Relaxed structures from a DFT study of Gd on Ge's site in GeO2 (P3121)

They can include metastable forms and reference structures, such as a clean host or a free molecule. Learned potentials proposed many of the starting structures, and made any amorphous part.

A periodic cell (GdGe23O48, charge -1), relaxed in r2SCAN with forces of up to 0.23 eV/Å left:
72
Lattice="-4.9875 -8.6387 0 -9.9751 0 0 0 0 -11.3487" pbc="T T T"
Ge -11.019 -2.105 -11.254
O -6.63 -0.181 -11.132
O -4.389 -4.393 -11.038
O -9.225 -4.735 -10.763
O -1.594 -0.492 -10.807
O -8.672 -7.347 -9.97
O -4.187 -6.945 -10.039
O -11.39 -3.253 -9.958
O -6.263 -2.695 -9.987
Ge -5.316 -4.113 -9.55
Gd -8.003 -0.013 -9.466
Ge -2.616 0.001 -9.461
Ge -10.299 -4.521 -9.366
O -6.404 -5.383 -8.96
O -3.678 -1.296 -8.952
O -11.255 -5.933 -8.935
O -9.191 -1.7 -8.869
O -4.243 -3.901 -8.153
O -6.585 -8.144 -8.113
O -9.368 -4.251 -7.878
O -11.627 -8.455 -7.799
Ge -6.036 -6.532 -7.664
Ge -3.604 -2.373 -7.566
Ge -8.755 -2.631 -7.492
Ge -11.002 -6.898 -7.441
O -4.354 -6.829 -7.19
O -7.025 -2.746 -7.086
O -9.293 -7.001 -7.007
O -1.959 -2.655 -7.011
O -6.825 -5.974 -6.173
O -4.505 -1.686 -6.216
O -11.828 -6.037 -6.107
O -9.408 -1.895 -6.008
Ge -6.193 -1.922 -5.767
Ge -13.53 -6.239 -5.718
Ge -8.49 -6.22 -5.655
Ge -11.104 -2.009 -5.59
O -4.196 -4.668 -5.242
O -6.791 -0.385 -5.159
O -1.708 -0.399 -5.182
O -9.16 -4.687 -5.104
O -13.849 -7.335 -4.361
O -6.273 -2.955 -4.326
O -8.695 -7.271 -4.245
O -11.315 -3.077 -4.202
Ge -5.217 -4.27 -3.853
Ge -12.805 -8.637 -3.785
Ge -7.698 -8.635 -3.787
Ge -10.208 -4.366 -3.716
O -6.319 -5.561 -3.365
O -3.698 -1.368 -3.332
O -11.26 -5.683 -3.244
O -8.855 -1.303 -3.206
O -4.166 -3.95 -2.467
O -11.776 -8.252 -2.413
O -6.699 -8.234 -2.389
O -9.183 -3.968 -2.329
Ge -6.114 -6.629 -1.976
Ge -8.537 -2.401 -1.851
Ge -3.491 -2.419 -1.922
Ge -11.181 -6.715 -1.803
O -4.42 -6.753 -1.55
O -6.835 -2.607 -1.464
O -9.491 -6.949 -1.356
O -1.828 -2.665 -1.397
O -6.947 -5.984 -0.556
O -4.296 -1.637 -0.571
O -12.013 -5.89 -0.485
O -9.334 -1.813 -0.375
Ge -3.765 -6.012 -0.069
Ge -6.004 -1.739 -0.138
Ge -8.593 -6.264 -0.004

A periodic cell (GdGe23O48, charge +1), relaxed in r2SCAN with forces of up to 0.14 eV/Å left:
72
Lattice="-4.9875 -8.6387 0 -9.9751 0 0 0 0 -11.3487" pbc="T T T"
Ge -8.475 -6.2 -11.326
Ge -11.033 -2.083 -11.274
O -12.879 -8.383 -10.899
O -9.125 -4.675 -10.77
O -6.486 -0.143 -10.703
O -1.422 -0.467 -10.605
O -5.883 -3.26 -10.377
O -4.203 -6.022 -10.137
O -8.686 -7.346 -10
O -11.404 -3.253 -10.009
Ge -5.126 -4.561 -9.498
Ge -2.692 -0.017 -9.451
Ge -10.267 -4.481 -9.418
O -11.241 -5.916 -9.111
O -8.968 -1.828 -8.997
O -3.79 -1.28 -8.96
Gd -14.068 -8.382 -8.823
O -6.512 -5.374 -8.77
O -6.539 -8.116 -8.157
O -4.064 -4.01 -8.207
O -12.182 -8.235 -7.885
O -9.424 -4.264 -7.869
Ge -11.227 -6.834 -7.587
Ge -3.648 -2.409 -7.599
Ge -8.723 -2.674 -7.501
Ge -6.33 -6.493 -7.425
O -4.598 -6.756 -7.06
O -1.974 -2.504 -7.08
O -9.557 -7.059 -7.006
O -7.042 -2.805 -6.98
O -11.962 -5.843 -6.278
O -4.549 -1.757 -6.245
O -9.484 -1.623 -6.241
O -7.135 -5.997 -5.99
Ge -3.607 -6.115 -5.685
Ge -6.205 -1.953 -5.682
Ge -1.177 -1.778 -5.682
Ge -8.859 -6.197 -5.636
O -4.294 -4.584 -5.164
O -9.314 -4.545 -5.236
O -6.719 -0.345 -5.174
O -1.831 -0.195 -5.248
O -13.744 -7.223 -4.33
O -8.935 -7.208 -4.182
O -6.331 -2.922 -4.204
O -11.308 -2.78 -4.232
Ge -12.688 -8.528 -3.786
Ge -7.787 -8.495 -3.797
Ge -10.239 -4.104 -3.803
Ge -5.251 -4.215 -3.716
O -11.225 -5.497 -3.369
O -3.772 -1.255 -3.353
O -6.247 -5.575 -3.215
O -8.799 -1.15 -3.236
O -6.757 -8.202 -2.388
O -11.661 -8.098 -2.4
O -9.154 -3.836 -2.439
O -4.259 -3.82 -2.299
Ge -10.888 -6.562 -2.017
Ge -6.032 -6.684 -1.873
Ge -8.561 -2.268 -1.895
Ge -3.559 -2.243 -1.915
O -4.334 -7.001 -1.496
O -9.249 -6.811 -1.449
O -1.903 -2.534 -1.406
O -6.863 -2.345 -1.446
O -11.773 -5.843 -0.626
O -4.327 -1.456 -0.515
O -6.762 -6.05 -0.389
O -9.382 -1.81 -0.419
Ge -13.23 -6.66 -0.164
Ge -5.991 -1.799 -0.029

A periodic cell (GdGe23O48, charge +3), relaxed in r2SCAN with forces of up to 0.68 eV/Å left:
72
Lattice="-4.9875 -8.6387 0 -9.9751 0 0 0 0 -11.3487" pbc="T T T"
Ge -11.096 -2.125 -11.266
O -7.134 -0.635 -11.232
O -9.28 -4.769 -10.862
O -1.646 -0.515 -10.779
O -3.999 -4.862 -10.685
O -14.034 -7.957 -10.468
O -8.5 -7.287 -10.007
O -6.427 -3.243 -10.045
O -8.007 -0.106 -10.007
Gd -10.643 -8.152 -9.907
O -11.297 -3.172 -9.849
Ge -5.247 -4.437 -9.494
Ge -7.485 -8.629 -9.364
Ge -10.255 -4.517 -9.399
O -6.139 -5.879 -9.048
O -3.903 -1.041 -8.96
O -11.094 -6.017 -8.905
O -9.154 -4.17 -8.077
O -4.444 -3.807 -8.071
O -11.441 -8.444 -7.93
O -6.602 -8.31 -7.89
Ge -3.829 -2.241 -7.606
Ge -5.976 -6.701 -7.491
Ge -11.108 -6.894 -7.239
O -2.152 -2.472 -7.15
O -4.294 -6.769 -7.029
O -9.369 -6.961 -6.893
O -7.135 -2.757 -6.876
Ge -8.801 -3.213 -6.687
O -6.858 -5.876 -6.191
O -4.603 -1.534 -6.203
O -9.67 -1.808 -6.142
O -11.878 -5.875 -6.029
Ge -1.407 -1.855 -5.683
Ge -6.26 -1.762 -5.69
Ge -8.467 -6.232 -5.601
Ge -3.613 -6.069 -5.55
O -9.203 -4.539 -5.301
O -6.945 -0.202 -5.256
O -4.22 -4.476 -5.13
O -1.914 -0.275 -5.127
O -11.542 -3.051 -4.368
O -13.878 -7.178 -4.206
O -6.351 -2.752 -4.223
O -8.713 -7.064 -4.078
Ge -10.435 -4.303 -3.878
Ge -12.843 -8.536 -3.766
Ge -5.312 -4.095 -3.784
Ge -7.765 -8.508 -3.632
O -6.312 -5.505 -3.405
O -11.323 -5.698 -3.268
O -8.913 -1.231 -3.288
O -3.859 -1.145 -3.121
O -11.669 -8.311 -2.459
O -9.393 -3.969 -2.525
O -6.639 -8.15 -2.332
O -4.417 -3.796 -2.289
Ge -5.981 -6.547 -2.034
Ge -8.743 -2.423 -2.01
Ge -10.993 -6.789 -1.912
Ge -3.73 -2.268 -1.771
O -4.284 -6.733 -1.6
O -7.09 -2.921 -1.606
O -9.363 -7.074 -1.273
O -2.09 -2.659 -1.287
O -6.752 -5.87 -0.563
O -9.445 -1.952 -0.467
O -4.732 -1.663 -0.402
O -11.772 -6.481 -0.286
Ge -6.379 -2.297 -0.157
Ge -8.393 -6.171 -0.072
Ge -13.538 -6.402 -0.048

A periodic cell (GdGe23O48, atomic moments summing to 0.8 μB), relaxed in r2SCAN with forces of up to 0.18 eV/Å left:
72
Lattice="-4.9875 -8.6387 0 -9.9751 0 0 0 0 -11.3487" pbc="T T T"
Ge -11.028 -2.098 -11.264
O -6.608 -0.202 -11.134
O -4.375 -4.386 -11.002
O -9.246 -4.746 -10.789
O -1.596 -0.485 -10.812
O -4.205 -6.995 -10.134
O -8.681 -7.349 -9.968
O -6.275 -2.689 -9.98
O -11.375 -3.224 -9.94
Gd -12.977 -8.634 -9.464
Ge -5.324 -4.107 -9.524
Ge -2.62 0 -9.461
Ge -10.309 -4.526 -9.392
O -6.392 -5.405 -8.972
O -3.686 -1.294 -8.952
O -11.265 -5.939 -8.933
O -9.193 -1.632 -8.778
O -6.581 -8.152 -8.114
O -4.257 -3.894 -8.13
O -9.354 -4.248 -7.919
O -11.597 -8.431 -7.785
Ge -6.04 -6.541 -7.657
Ge -3.599 -2.367 -7.562
Ge -10.971 -6.848 -7.416
Ge -8.752 -2.657 -7.444
O -4.337 -6.815 -7.222
O -7.018 -2.741 -7.077
O -9.271 -6.981 -7.002
O -1.954 -2.657 -7.013
O -6.806 -5.972 -6.162
O -4.499 -1.677 -6.211
O -11.832 -6.025 -6.098
O -9.418 -1.894 -5.989
Ge -13.541 -6.234 -5.725
Ge -6.175 -1.94 -5.744
Ge -8.469 -6.214 -5.633
Ge -11.125 -2 -5.584
O -4.202 -4.668 -5.234
O -6.792 -0.388 -5.171
O -1.725 -0.388 -5.19
O -9.162 -4.677 -5.123
O -13.851 -7.345 -4.38
O -6.271 -2.958 -4.302
O -8.703 -7.265 -4.231
O -11.321 -3.067 -4.195
Ge -5.22 -4.284 -3.838
Ge -7.823 -0.001 -3.787
Ge -2.725 -0.002 -3.787
Ge -10.207 -4.355 -3.729
O -6.334 -5.572 -3.373
O -11.261 -5.679 -3.267
O -3.708 -1.383 -3.345
O -8.855 -1.301 -3.196
O -6.713 -8.252 -2.385
O -11.786 -8.248 -2.401
O -4.175 -3.964 -2.444
O -9.188 -3.973 -2.334
Ge -6.14 -6.641 -1.985
Ge -3.482 -2.427 -1.937
Ge -11.167 -6.699 -1.827
Ge -8.548 -2.408 -1.846
O -4.434 -6.748 -1.576
O -6.841 -2.617 -1.465
O -9.49 -6.963 -1.361
O -1.822 -2.678 -1.403
O -6.945 -5.988 -0.554
O -4.284 -1.647 -0.575
O -12.008 -5.898 -0.492
O -9.325 -1.825 -0.352
Ge -5.983 -1.784 -0.151
Ge -3.767 -5.976 -0.126
Ge -8.592 -6.275 -0.009

A periodic cell (GdGe23O48, charge +2, atomic moments summing to 0.9 μB), relaxed in r2SCAN with forces of up to 0.72 eV/Å left:
72
Lattice="-4.9875 -8.6387 0 -9.9751 0 0 0 0 -11.3487" pbc="T T T"
Ge -11.026 -2.163 -11.307
O -6.894 -0.658 -11.289
O -9.313 -4.813 -10.823
O -4.069 -4.741 -10.788
O -1.658 -0.575 -10.832
O -14.261 -7.522 -10.191
O -8.613 -7.383 -10.06
O -6.357 -3.135 -10.085
O -11.303 -3.182 -9.874
Gd -10.87 -8.175 -9.848
O -13.301 -8.144 -9.468
Ge -5.269 -4.374 -9.526
Ge -10.29 -4.53 -9.372
Ge -2.569 -0.058 -9.445
O -6.257 -5.751 -9.042
O -3.934 -1.117 -8.974
O -11.18 -5.984 -8.844
O -4.386 -3.866 -8.091
O -6.666 -8.292 -7.991
O -9.193 -4.171 -8.048
O -11.453 -8.488 -7.793
Ge -6.038 -6.693 -7.568
Ge -3.816 -2.288 -7.613
Ge -11.135 -6.898 -7.207
O -4.363 -6.822 -7.074
O -2.136 -2.502 -7.139
O -9.389 -6.914 -6.899
O -7.122 -2.786 -6.874
Ge -8.79 -3.23 -6.665
O -6.868 -5.915 -6.196
O -4.588 -1.578 -6.205
O -9.649 -1.816 -6.128
O -11.935 -5.911 -5.998
Ge -1.387 -1.865 -5.684
Ge -6.253 -1.771 -5.699
Ge -8.476 -6.228 -5.597
Ge -3.682 -6.124 -5.598
O -9.19 -4.528 -5.278
O -4.308 -4.529 -5.223
O -1.895 -0.273 -5.164
O -6.963 -0.238 -5.234
O -11.512 -3.033 -4.35
O -13.926 -7.21 -4.226
O -6.336 -2.771 -4.231
O -8.736 -7.103 -4.1
Ge -12.869 -8.546 -3.759
Ge -10.38 -4.239 -3.801
Ge -5.31 -4.131 -3.818
Ge -7.769 -8.538 -3.672
O -6.339 -5.509 -3.39
O -11.312 -5.611 -3.223
O -8.879 -1.252 -3.213
O -3.779 -1.248 -3.189
O -11.659 -8.26 -2.512
O -9.265 -3.96 -2.504
O -6.663 -8.171 -2.362
O -4.238 -3.925 -2.433
Ge -6.027 -6.569 -2.026
Ge -11.038 -6.755 -1.897
Ge -8.587 -2.431 -1.932
Ge -3.551 -2.41 -1.871
O -4.333 -6.797 -1.589
O -6.936 -2.961 -1.607
O -1.884 -2.744 -1.407
O -9.385 -7.018 -1.339
O -6.797 -5.933 -0.544
O -9.35 -1.966 -0.412
O -4.425 -1.874 -0.441
O -11.837 -6.418 -0.294
Ge -6.168 -2.193 -0.223
Ge -13.603 -6.306 -0.071
Ge -8.447 -6.213 -0.062

A periodic cell (GdGe23O48, charge +3), relaxed in r2SCAN with forces of up to 0.39 eV/Å left:
72
Lattice="-4.9875 -8.6387 0 -9.9751 0 0 0 0 -11.3487" pbc="T T T"
Ge -8.589 -6.238 -11.339
O -9.247 -4.667 -10.899
O -4.122 -4.876 -10.836
O -1.771 -0.344 -10.842
O -6.415 -0.383 -10.701
O -7.959 -0.205 -10.398
O -13.18 -7.542 -10.057
O -6.201 -3.03 -10.106
O -8.858 -7.323 -9.961
O -11.287 -2.905 -9.894
Ge -5.271 -4.482 -9.59
Ge -7.767 -8.6 -9.452
Ge -10.248 -4.274 -9.502
O -6.314 -5.769 -9.039
O -11.342 -5.525 -8.967
O -3.906 -1.285 -8.933
Gd -6.302 -1.23 -8.48
O -9.038 -3.834 -8.258
O -4.433 -3.945 -8.114
O -6.825 -8.285 -7.99
O -11.902 -8.098 -7.772
Ge -6.117 -6.721 -7.551
Ge -3.618 -2.49 -7.612
Ge -11.209 -6.554 -7.539
O -4.451 -6.903 -7.067
O -9.481 -6.778 -7.137
O -2.023 -2.651 -6.987
O -7.145 -2.644 -6.757
Ge -8.821 -3.205 -6.666
O -4.779 -1.631 -6.524
O -6.968 -5.904 -6.214
O -11.957 -5.714 -6.169
O -9.604 -1.75 -6.101
Ge -8.608 -6.27 -5.728
Ge -3.613 -6.171 -5.692
Ge -1.316 -1.809 -5.593
O -9.222 -4.516 -5.365
Ge -6.116 -1.971 -5.393
O -4.343 -4.631 -5.209
O -1.924 -0.23 -5.189
O -6.659 -0.372 -4.985
O -13.734 -7.202 -4.264
O -8.852 -7.162 -4.24
O -11.444 -2.953 -4.248
O -6.343 -3.103 -4.105
Ge -10.328 -4.233 -3.836
Ge -12.769 -8.549 -3.694
Ge -7.851 -8.53 -3.71
Ge -5.249 -4.444 -3.712
O -11.162 -5.717 -3.479
O -3.843 -1.337 -3.396
O -8.877 -1.231 -3.285
O -6.263 -5.785 -3.239
O -9.212 -3.929 -2.53
O -4.191 -4.012 -2.368
O -6.827 -8.322 -2.303
O -11.753 -8.217 -2.282
Ge -10.969 -6.663 -1.986
Ge -3.549 -2.416 -2.007
Ge -8.697 -2.35 -1.935
Ge -6.103 -6.792 -1.794
O -9.319 -6.928 -1.454
O -6.993 -2.596 -1.525
O -1.892 -2.607 -1.463
O -4.429 -7.145 -1.357
O -11.832 -5.861 -0.672
O -4.377 -1.73 -0.59
O -9.443 -1.798 -0.451
O -6.887 -6.012 -0.417
Ge -6.059 -1.97 -0.221
Ge -13.415 -6.363 -0.13
Ge -1.165 -1.919 -0.006

A periodic cell (GdGe23O48, charge +1), relaxed in r2SCAN with forces of up to 0.52 eV/Å left:
72
Lattice="-4.9875 -8.6387 0 -9.9751 0 0 0 0 -11.3487" pbc="T T T"
Ge -8.533 -6.264 -11.338
O -4.239 -4.213 -11.135
Ge -6.262 -2.176 -11.126
O -9.129 -4.682 -10.863
O -1.584 -0.387 -10.721
O -7.421 -1 -10.193
O -4.152 -6.379 -9.955
O -8.735 -7.323 -9.928
O -11.147 -3.001 -9.929
O -6.146 -3.187 -9.732
Ge -5.014 -4.585 -9.515
Ge -10.161 -4.382 -9.461
O -8.408 -1.799 -9.461
Ge -2.716 -0.006 -9.417
O -11.172 -5.716 -8.977
O -3.765 -1.305 -8.903
Gd -13.967 -8.268 -8.839
O -6.41 -5.469 -8.78
O -6.48 -8.193 -8.164
O -3.993 -4.102 -8.13
O -9.127 -4.065 -8.044
O -12.068 -8.138 -7.918
Ge -8.278 -2.58 -7.737
Ge -3.538 -2.496 -7.602
Ge -11.113 -6.753 -7.541
Ge -6.237 -6.561 -7.442
O -1.826 -2.605 -7.201
O -9.437 -7.053 -7.032
O -4.511 -6.862 -7.041
O -6.727 -2.703 -6.999
O -9.363 -1.457 -6.794
O -11.884 -5.89 -6.171
O -4.279 -1.819 -6.138
O -7.001 -6.079 -5.975
Ge -10.92 -1.827 -5.901
Ge -13.523 -6.217 -5.654
Ge -8.699 -6.362 -5.582
Ge -5.946 -1.926 -5.598
O -1.681 -0.34 -5.274
O -9.239 -4.739 -5.198
O -4.283 -4.706 -5.156
O -6.547 -0.337 -5.15
O -11.046 -2.811 -4.432
O -13.715 -7.382 -4.347
O -8.803 -7.441 -4.204
O -6.275 -2.968 -4.215
Ge -12.603 -8.628 -3.778
Ge -10.26 -4.269 -3.849
Ge -2.689 -0.115 -3.811
Ge -5.29 -4.346 -3.75
O -8.598 -1.393 -3.382
O -6.354 -5.664 -3.28
O -11.311 -5.597 -3.341
O -3.792 -1.377 -3.268
O -6.653 -8.353 -2.415
O -9.328 -3.94 -2.39
O -11.706 -8.203 -2.322
O -4.304 -3.94 -2.345
Ge -6.082 -6.762 -1.925
Ge -11.045 -6.62 -1.912
Ge -8.618 -2.401 -1.932
Ge -3.843 -2.328 -1.767
O -4.37 -6.833 -1.485
O -9.388 -6.901 -1.396
O -2.174 -2.617 -1.279
O -7.047 -2.781 -1.236
O -9.549 -1.591 -0.679
O -6.842 -6.13 -0.454
O -11.874 -5.925 -0.508
O -4.779 -1.483 -0.49
Ge -3.631 -5.818 -0.24
Ge -1.149 -1.977 -0.019

A periodic cell (GdGe23O48, atomic moments summing to 0.9 μB), relaxed in r2SCAN with forces of up to 0.21 eV/Å left:
72
Lattice="-4.9875 -8.6387 0 -9.9751 0 0 0 0 -11.3487" pbc="T T T"
O -6.541 -0.244 -11.298
Ge -10.97 -2.115 -11.224
O -4.372 -4.469 -10.929
O -1.534 -0.502 -10.773
O -9.199 -4.744 -10.735
O -14.013 -7.141 -10.061
O -8.694 -7.398 -10.009
O -6.254 -2.672 -10.023
O -11.356 -3.253 -9.928
Gd -8.019 -0.32 -9.642
Ge -5.349 -4.119 -9.495
Ge -2.622 -0.023 -9.466
Ge -10.297 -4.558 -9.356
O -11.298 -5.943 -8.969
O -6.417 -5.426 -8.976
O -3.674 -1.335 -8.971
O -9.311 -1.774 -8.729
O -6.65 -8.152 -8.085
O -4.33 -3.873 -8.074
O -11.722 -8.501 -7.938
O -9.376 -4.313 -7.85
Ge -6.123 -6.539 -7.621
Ge -11.112 -6.94 -7.497
Ge -3.632 -2.352 -7.537
Ge -8.815 -2.711 -7.342
O -4.449 -6.811 -7.137
O -7.066 -2.743 -7.052
O -9.415 -7.061 -7.014
O -2 -2.651 -6.95
O -6.962 -5.942 -6.183
O -4.547 -1.622 -6.219
O -11.902 -6.104 -6.14
O -9.459 -1.91 -5.907
Ge -8.628 -6.222 -5.682
Ge -3.621 -6.229 -5.691
Ge -6.212 -1.921 -5.736
Ge -1.2 -1.966 -5.531
O -4.206 -4.636 -5.22
O -6.868 -0.38 -5.184
O -1.729 -0.332 -5.174
O -9.267 -4.668 -5.14
O -13.867 -7.306 -4.304
O -6.271 -2.929 -4.284
O -8.768 -7.237 -4.235
O -11.366 -3.023 -4.127
Ge -12.82 -8.615 -3.763
Ge -7.719 -8.558 -3.777
Ge -5.204 -4.242 -3.813
Ge -10.238 -4.321 -3.703
O -6.287 -5.542 -3.327
O -3.663 -1.343 -3.336
O -11.287 -5.646 -3.242
O -8.856 -1.259 -3.116
O -11.724 -8.237 -2.419
O -6.721 -8.194 -2.372
O -4.119 -3.935 -2.447
O -9.168 -3.96 -2.337
Ge -3.355 -2.424 -1.977
Ge -6.085 -6.611 -1.943
Ge -11.152 -6.675 -1.81
Ge -8.508 -2.414 -1.824
O -4.397 -6.766 -1.498
O -6.791 -2.671 -1.502
O -9.463 -6.915 -1.376
O -1.704 -2.663 -1.406
O -4.166 -1.71 -0.573
O -6.917 -5.97 -0.519
O -11.98 -5.883 -0.47
O -9.24 -1.85 -0.281
Ge -5.87 -1.849 -0.227
Ge -8.569 -6.267 -0.002
Ge -3.715 -6.057 -0.014

A periodic cell (GdGe23O48, atomic moments summing to 0.8 μB), relaxed in r2SCAN with forces of up to 0.18 eV/Å left:
72
Lattice="-4.9875 -8.6387 0 -9.9751 0 0 0 0 -11.3487" pbc="T T T"
Ge -11.035 -2.09 -11.248
O -6.689 -0.187 -11.077
O -4.391 -4.321 -11.03
O -9.208 -4.705 -10.758
O -1.544 -0.466 -10.76
O -4.162 -6.83 -10.065
O -8.7 -7.345 -9.979
O -11.357 -3.209 -9.914
O -6.26 -2.677 -9.934
Gd -8.274 -0.057 -9.559
Ge -7.629 -8.629 -9.46
Ge -5.308 -4.105 -9.518
Ge -10.274 -4.5 -9.358
O -11.266 -5.904 -8.986
O -6.393 -5.395 -8.977
O -3.688 -1.301 -8.956
O -9.194 -1.812 -8.797
O -6.587 -8.14 -8.128
O -4.237 -3.9 -8.123
O -11.766 -8.429 -7.961
O -9.353 -4.307 -7.847
Ge -6.097 -6.521 -7.639
Ge -3.6 -2.363 -7.553
Ge -11.071 -6.887 -7.514
Ge -8.736 -2.711 -7.382
O -4.417 -6.825 -7.166
O -9.389 -7.071 -7.013
O -7.004 -2.776 -7.031
O -1.955 -2.636 -6.996
O -11.882 -6.075 -6.156
O -6.934 -5.955 -6.192
O -4.509 -1.658 -6.217
O -9.414 -1.892 -5.966
Ge -8.596 -6.238 -5.674
Ge -3.6 -6.23 -5.709
Ge -6.173 -1.939 -5.714
Ge -1.148 -1.972 -5.57
O -4.215 -4.653 -5.22
O -6.819 -0.381 -5.197
O -1.728 -0.359 -5.185
O -9.221 -4.682 -5.128
O -13.845 -7.319 -4.34
O -6.258 -2.931 -4.255
O -8.75 -7.266 -4.242
O -11.33 -3.024 -4.17
Ge -12.795 -8.622 -3.786
Ge -7.73 -8.615 -3.79
Ge -5.217 -4.272 -3.81
Ge -10.221 -4.32 -3.715
O -6.322 -5.568 -3.359
O -11.273 -5.651 -3.273
O -3.715 -1.365 -3.339
O -8.842 -1.28 -3.186
O -11.772 -8.233 -2.398
O -6.736 -8.234 -2.379
O -4.178 -3.938 -2.415
O -9.195 -3.938 -2.321
Ge -6.133 -6.636 -1.97
Ge -3.513 -2.384 -1.911
Ge -11.17 -6.674 -1.837
Ge -8.543 -2.376 -1.831
O -4.434 -6.751 -1.541
O -9.497 -6.922 -1.353
O -1.856 -2.656 -1.371
O -6.846 -2.578 -1.413
O -4.309 -1.568 -0.563
O -6.944 -5.977 -0.544
O -12.004 -5.847 -0.515
O -9.338 -1.773 -0.347
Ge -3.755 -5.91 -0.135
Ge -5.992 -1.751 -0.086
Ge -8.594 -6.243 -0.001

A periodic cell (GdGe23O48, charge -1), relaxed in r2SCAN with forces of up to 0.22 eV/Å left:
72
Lattice="-4.9875 -8.6387 0 -9.9751 0 0 0 0 -11.3487" pbc="T T T"
Ge -3.702 -6.092 -11.335
Ge -10.915 -2.136 -11.202
O -6.496 -0.201 -11.245
O -4.334 -4.481 -10.948
O -1.508 -0.525 -10.77
O -9.216 -4.786 -10.744
O -6.242 -2.695 -10.057
O -8.645 -7.409 -10.016
O -14.047 -7.128 -10.018
O -11.379 -3.316 -9.97
Gd -7.929 -0.258 -9.599
Ge -5.335 -4.122 -9.535
Ge -2.585 -0.038 -9.464
Ge -10.308 -4.595 -9.36
O -6.402 -5.434 -9.003
O -3.642 -1.346 -8.972
O -11.298 -5.98 -8.942
O -9.283 -1.777 -8.87
O -6.643 -8.151 -8.068
O -4.34 -3.879 -8.09
O -11.692 -8.528 -7.855
O -9.391 -4.319 -7.86
Ge -6.098 -6.532 -7.642
Ge -11.101 -6.966 -7.456
Ge -8.834 -2.677 -7.473
Ge -3.647 -2.362 -7.538
O -4.431 -6.792 -7.134
O -7.089 -2.751 -7.104
O -9.395 -7.059 -6.992
O -2.026 -2.686 -6.938
O -6.937 -5.924 -6.203
O -4.573 -1.617 -6.239
O -11.886 -6.089 -6.111
O -9.46 -1.924 -5.993
Ge -6.261 -1.891 -5.803
Ge -8.596 -6.208 -5.683
Ge -3.612 -6.205 -5.686
Ge -1.177 -1.998 -5.548
O -4.19 -4.603 -5.232
O -6.921 -0.37 -5.222
O -1.708 -0.363 -5.184
O -9.265 -4.678 -5.123
O -13.89 -7.282 -4.305
O -6.28 -2.897 -4.334
O -8.711 -7.23 -4.237
O -11.335 -3.032 -4.127
Ge -12.838 -8.601 -3.786
Ge -7.677 -8.563 -3.781
Ge -5.196 -4.181 -3.836
Ge -10.223 -4.338 -3.676
O -6.261 -5.499 -3.343
O -3.632 -1.326 -3.308
O -11.275 -5.64 -3.18
O -8.867 -1.26 -3.149
O -11.713 -8.248 -2.486
O -4.105 -3.904 -2.472
O -6.663 -8.167 -2.398
O -9.118 -3.957 -2.347
Ge -6.051 -6.575 -1.966
Ge -3.333 -2.412 -1.945
Ge -11.15 -6.738 -1.785
Ge -8.472 -2.396 -1.849
O -4.374 -6.752 -1.502
O -6.754 -2.628 -1.529
O -9.444 -6.951 -1.389
O -1.676 -2.652 -1.398
O -6.914 -5.951 -0.552
O -4.153 -1.717 -0.549
O -11.961 -5.939 -0.439
O -9.21 -1.852 -0.312
Ge -5.879 -1.772 -0.223
Ge -8.554 -6.29 -0.019

A periodic cell (GdGe23O48, charge +2, atomic moments summing to 0.8 μB), relaxed in r2SCAN with forces of up to 0.47 eV/Å left:
72
Lattice="-4.9875 -8.6387 0 -9.9751 0 0 0 0 -11.3487" pbc="T T T"
Ge -8.523 -6.291 -11.329
O -4.199 -4.591 -10.874
O -1.706 -0.469 -10.863
O -9.19 -4.746 -10.814
O -6.725 -0.494 -10.813
O -14.203 -8.268 -10.077
O -8.734 -7.37 -9.958
O -11.325 -3.098 -9.958
O -6.266 -2.946 -10.002
O -13.453 -7.159 -9.908
Ge -10.258 -4.407 -9.458
Ge -5.276 -4.329 -9.497
Ge -2.73 -0.076 -9.476
O -6.236 -5.739 -9.068
Gd -7.722 -1.239 -9.055
O -3.798 -1.397 -9.015
O -11.265 -5.71 -8.894
O -9.105 -3.602 -8.302
O -6.721 -8.316 -8.055
O -4.378 -3.97 -8.021
O -11.716 -8.474 -7.861
Ge -11.153 -6.884 -7.554
Ge -6.09 -6.73 -7.606
Ge -3.679 -2.419 -7.588
O -4.448 -6.988 -7.053
O -9.415 -6.884 -7.139
O -2.025 -2.644 -7.031
O -7.125 -2.608 -6.911
Ge -8.752 -3.257 -6.616
O -6.968 -5.894 -6.29
O -11.902 -6.055 -6.173
O -4.507 -1.623 -6.24
O -9.556 -1.799 -6.071
Ge -13.574 -6.257 -5.677
Ge -8.575 -6.319 -5.735
Ge -6.11 -1.863 -5.596
Ge -1.304 -1.851 -5.64
O -9.189 -4.562 -5.358
O -4.232 -4.67 -5.239
O -1.837 -0.247 -5.196
O -6.744 -0.334 -5.051
O -11.382 -2.972 -4.264
O -6.316 -3.031 -4.293
O -13.797 -7.259 -4.232
O -8.78 -7.17 -4.226
Ge -5.214 -4.326 -3.815
Ge -10.255 -4.199 -3.755
Ge -12.765 -8.567 -3.675
Ge -7.762 -8.539 -3.721
O -11.129 -5.655 -3.383
O -6.246 -5.656 -3.307
O -3.764 -1.3 -3.336
O -8.819 -1.246 -3.132
O -9.093 -3.925 -2.487
O -4.148 -3.967 -2.447
O -11.716 -8.193 -2.308
O -6.713 -8.242 -2.349
Ge -3.485 -2.408 -1.98
Ge -6.056 -6.674 -1.881
Ge -10.99 -6.648 -1.909
Ge -8.499 -2.387 -1.821
O -6.797 -2.656 -1.479
O -1.795 -2.647 -1.514
O -9.336 -6.941 -1.414
O -4.379 -6.942 -1.379
O -11.831 -5.826 -0.576
O -6.861 -5.983 -0.474
O -4.25 -1.74 -0.536
O -9.316 -1.945 -0.297
Ge -3.521 -6.092 -0.114
Ge -5.947 -1.874 -0.131
Ge -11.073 -2.044 -0.006
